Simulation summary

| crystal | symmetry | functional | result | observed |
|---|---|---|---|---|
| FeP₂O₇ | C2/m | r2SCAN+U | hull distance 127 meV atom⁻¹; mass per unit volume 3.04 g cm⁻³ | - |
| Sc₆TiRh₅ | Cmmm | r2SCAN meta-GGA | largest on-site spin moment (sphere-integrated) 1.39 μ_B | - |
| PdCu₂Zn₄ | I4/mmm | r2SCAN meta-GGA | ε2 at 3 eV excluding the intraband (Drude) term 6.4; ε2 at 5 eV excluding the intraband (Drude) term 5.8 | - |
| SrP₂O₆ | P2₁/c | r2SCAN meta-GGA | band gap pressure coefficient 77.3 meV/GPa; theoretical volume deformation potential of the band gap aV -3.99 eV; theoretical dE_g^dir/d ln V -3.99 eV; bulk modulus 51.7 GPa | - |
| TiNi₆Al₅ | Immm | r2SCAN meta-GGA | Ti 3d projected DOS at the Fermi level (states/eV per Ti atom) 0.97; Ni 3d projected DOS at the Fermi level (states/eV per Ni atom) 0.47; Al 3p projected DOS at the Fermi level (states/eV per Al atom) 0.24 | - |
| Si₆O₇Cl₁₀ | P2₁/m | r2SCAN+rVV10 | volume per atom 21.0 Å3/atom | volume 22.41 Å³/atom (203 K, diffraction) |
| Y2AlSiC | P21/m | r2SCAN meta-GGA | minimum Al–C interatomic distance 1.93 angstrom; minimum Y–C interatomic distance 2.37 angstrom; minimum Al–Si interatomic distance 2.42 angstrom | - |
| Fe₂CoGaN | P4/mmm | r2SCAN meta-GGA | density of states at the Fermi energy 0.56 per eV per atom | - |